Simulation summary

Formula & Space group & Functional & Cell volume per atom [Å³ per atom] & experimental value \\
\hline
Sc3HfCu4 & R-3m & r2SCAN & 17 & - \\
orthorhombic strontium indium tin nitride (Sr$_4$InSnN$_2$) & Amm2 & r²SCAN+rVV10 & 25 & - \\
cubic potassium silver sulfide (KAg$_3$S$_2$) & Fd$\bar{3}$m & r2SCAN & 23 & - \\
PdCu5Zn4 & C2/m & r2SCAN & 13 & - \\
orthorhombic Ag$_2$BiSbSe$_4$ & Imma & r2SCAN & 24 & - \\
monoclinic potassium nitride (KN$_2$) & C2/m & r2SCAN & 18 & - \\
Ba2AgBi3 & Pmm2 & r²SCAN+rVV10 & 37 & - \\
CuS2 & R-3m & r2SCAN & 17 & CuS2 (P21): volume = 15.46 Å³/atom (293 K, diffraction) \\
Sr2CaYTe4 & P2/m & r²SCAN+rVV10 & 33 & - \\
monoclinic rubidium mercury indium chloride (RbHgInCl$_4$) & P2$_1$/m & r²SCAN+rVV10 & 32 & - \\
orthorhombic potassium sodium iridium nitride (KNa$_2$IrN$_2$) & Pnnm & r2SCAN & 20 & - \\
hexagonal yttrium scandium boride (YScB$_4$) & P6/mmm & r2SCAN & 11 & - \\
hexagonal LuNi$_5$ intermetallic & P6/mmm & r2SCAN & 13 & volume = 13.39 Å³/atom (diffraction) \\
cubic Hf$_2$CrIr intermetallic & Fm$\bar{3}$m & r2SCAN & 17 & - \\
orthorhombic sodium palladium arsenide (NaPd$_4$As$_3$) & Imm2 & r2SCAN & 18 & - \\
trigonal SrMnAsO$_6$ & P312 & r²SCAN+U & 13 & - \\
orthorhombic SrLa$_7$ intermetallic & Immm & r2SCAN & 41 & - \\
tetragonal CrOF$_3$ (chromium oxytrifluoride) & P4$_1$ & r²SCAN+U & 12 & - \\
tetragonal lanthanum indium germanide (La$_4$InGe$_2$) & I$\bar{4}$2d & r2SCAN & 31 & - \\
orthorhombic RbInMo$_2$O$_8$ (rubidium indium molybdate) & Pnma & r2SCAN & 17 & volume = 16.38 Å³/atom (diffraction) \\
monoclinic C$_5$H$_7$N$_5$O$_2$S & P2$_1$/c & r²SCAN+rVV10 & 10 & volume = 10.74 Å³/atom (173 K, diffraction) \\
RbAmTe2 & R-3m & r²SCAN+rVV10 & 39 & - \\
monoclinic Cm$_2$Br$_5$ & P2$_1$/m & r²SCAN+rVV10 & 30 & - \\
orthorhombic Sc$_5$Se$_4$S & Immm & r2SCAN & 20 & - \\
orthorhombic TaAl$_3$ (tantalum trialuminide) & Pmmn & r2SCAN & 16 & TaAl3 (I4/mmm): volume = 15.75 Å³/atom (293 K, diffraction) \\
monoclinic La$_8$CoRh$_2$ intermetallic & C2/m & r2SCAN & 32 & - \\
monoclinic Y$_3$Sc$_7$Pt$_4$ intermetallic & C2/m & r2SCAN & 23 & - \\
orthorhombic Y$_4$ZnGa$_3$ intermetallic & Imm2 & r2SCAN & 24 & - \\
monoclinic La$_6$SiSb$_2$S$_3$ & C2/m & r²SCAN+rVV10 & 29 & - \\
cubic cesium neptunium sulfide (CsNpS$_3$) & Pm$\bar{3}$m & r²SCAN+rVV10 & 28 & - \\
BaCeMoN4 & P21/m & r2SCAN & 18 & - \\
cubic barium strontium iron oxide (Ba$_4$SrFe$_3$O$_{12}$) & Im$\bar{3}$m & r²SCAN+U & 14 & - \\